Simulation summary

| crystal | space group | system | lab value | method | remark | result |
|---|---|---|---|---|---|---|
| ZrTi2Pt3Si3 | P3m1 | - | - | HSE06 | doubtful: the result may have an error that comes from the set-up or the analysis | effective mass of electrons 0.72 m0 |
| Cs2InBiBr6 | Fm-3m | +2% biaxial strain in the (001) plane, other dimensions held | - | B3LYP | - | calculated band gap Eg 2.08 eV |
| UNI | P4/nmm | - | - | vdW-DF2 | - | net magnetic moment μ 0.67 μ_B/atom |
| AgNi2VS4 | P-42m | - | - | rev-vdW-DF2+SOC | - | net magnetic moment μ 0.21 μ_B/atom |
| Re2Ti2S3Te5 | P3m1 | - | - | optB88-vdW | - | formation energy -0.46 eV atom⁻¹ |
| Rb2PdH6 | Fm-3m | -1% equibiaxial strain in (001) | - | r²SCAN | - | strain energy 0.286 meV per atom; mean in-plane stress (negative in compression) -0.269 GPa |
| TaCo3Si5 | I-4m2 | - | - | r²SCAN | - | mass density 6.871 g/cm³; ⟨dNN⟩ 2.344 Å; lattice constant a 3.836 Å; unit-cell edge length c 16.36 Å; average Ta-site bond length (4 nearest neighbors) 2.400 Å |
| nickel trifluoride | Pm-3m | in the TiF3 lattice | - | r²SCAN | - | aggregate shear-wave velocity VS 3.517 km/s; θD from elastic constants 460.9 K |
| Sr2CaGa2As4 | C2/m | - | - | MACE-MPA-0 (machine-learned potential) | - | mean atomic volume 25.7 Å³ per atom |
| GeSnO3 | Pm-3m | - | - | TM | - | formation energy -1.15 eV atom⁻¹ |
| Pb2LiCuS2F2 | P-4m2 | -3.6% (001) biaxial strain, out-of-plane dimension fixed | - | HSE06 | - | effective mass of electrons 0.39 m0 |
| triuranium silicide | I4/mmm | starting from orthorhombic Fmmm | - | r²SCAN | without LO-TO splitting | maximum zone-center phonon frequency (no LO-TO splitting) 300 cm^-1 |
| Ti3VCrN5 | R3m | -1% equibiaxial strain in (0001) | - | PBEsol+DMFT | - | maximum PM-phase persistent d-shell moment 1.929 μB; largest instantaneous d-shell magnetic moment 2.453 μB |
| ScTiPbN | P-3m1 | P-3m1 ordering, 17% unlike pairs | - | HSE06 | doubtful: it includes the strain energy of another functional's geometry | formation energy -1.12 eV atom⁻¹ |
| CoAg2Cu3Sn6 | P3m1 | - | - | HSE06 | doubtful: it includes the strain energy of another functional's geometry | formation energy 0.07 eV atom⁻¹ |
| Ga4AlBAs6 | P3m1 | -1% equibiaxial strain in (11-20) | - | HSE06 | - | calculated band gap Eg 0.68 eV |
| Y2SSe2 | C2/m | - | - | r²SCAN | - | formation energy -2.27 eV atom⁻¹ |
| RbNbS3 | Amm2 | - | - | GGA-PBEsol | - | formation energy -1.03 eV atom⁻¹ |
| RbCuAg2Se2 | C2/m | - | - | r²SCAN | - | directionally averaged hole effective mass (harmonic mean) 0.596 m0 |
| C6H12N2Te4Sn | C2/c | - | - | r2SCAN+rVV10 | doubtful | effective mass of electrons 1.60 m0 |
| CaAsO3 | R-3 | - | - | r²SCAN | - | energy at which optical absorption first reaches 10 per micrometre 2.422 eV; R(589 nm) 22.53 %; refractive index at 589 nm 2.807; optical constant k at λ = 589 nm 0.003; refractive index at 193 nm 2.423; optical constant k at λ = 193 nm 0.684 |
| ordered Al0.625Ga0.375As | Pmm2 | - | - | GGA-PBEsol | - | directionally averaged hole effective mass (harmonic mean) 0.172 m0 |
| CoAu5 | P4/mmm | - | - | PBEsol+DMFT | - | maximum PM-phase persistent d-shell moment 1.799 μB; largest instantaneous d-shell magnetic moment 1.948 μB |
| VIn2AlO6 | R3 | - | - | PBEsol+SOC | - | average DOS within approximately ±0.2 eV of the Fermi level 0.569 states/eV per atom; highest spin moment of any atom 1.820 μB; max. abs. orbital moment on a single atom 0.053 μB |
| HfTiZn4Al6 | I-42m | - | - | r²SCAN | - | formation energy -0.13 eV atom⁻¹ |
| C7H10O5 | P1 | at 1 GPa | - | MACE-MPA-0+D3(BJ) (machine-learned potential) | - | wavenumber of the lowest-lying optical phonon at the Brillouin zone centre (negative if imaginary) 82.39 cm^-1 |
| Zr2RuCo | R-3m | - | - | r²SCAN | not the ground state | mass density 8.355 g/cm³; ⟨dNN⟩ 2.799 Å; lattice constant a 4.587 Å; unit-cell edge length c 11.20 Å; average Ru-site bond length (8 nearest neighbors) 2.806 Å |
| CaInSn | P63/mmc | at 1 GPa | - | r2SCAN+SOC | - | calculated band gap Eg 0.00 eV |
| Pt2Al | Pnma | - | - | HSE06 | - | average DOS within approximately ±0.4 eV of the Fermi level 0.265 states/eV per atom |
| FeCo3Ni3 | P63/m | -3.6% biaxial strain in the (0001) plane | - | HSE06 | - | average DOS within approximately ±0.4 eV of the Fermi level 0.294 states/eV per atom; spin polarization around the Fermi energy -31.61 %; highest spin moment of any atom 3.174 μB |
| carbonyl sulfide | R3m | +2% equibiaxial strain in (10-10) | - | HSE06+D3 | doubtful | directionally averaged hole effective mass (harmonic mean) 4.123 m0 |
| paraelectric LiNbO3 | R-3c | - | volume = 10.29 Å³/atom (diffraction) | r2SCANh | - | mean atomic volume 10.5 Å³ per atom |